SbClF8 (P-1): theory against experiment

### Volume
| source | value | notes |
|---|---|---|
| r2SCAN+rVV10 | 13.98 Å³/atom | calculated |
| lab | 15.63 Å³/atom | diffraction |

### Density
| source | value | notes |
|---|---|---|
| r2SCAN+rVV10 | 3.67 g/cm³ | calculated |
| lab | 3.28 g/cm³ | single crystal, X-ray density, X-ray diffraction |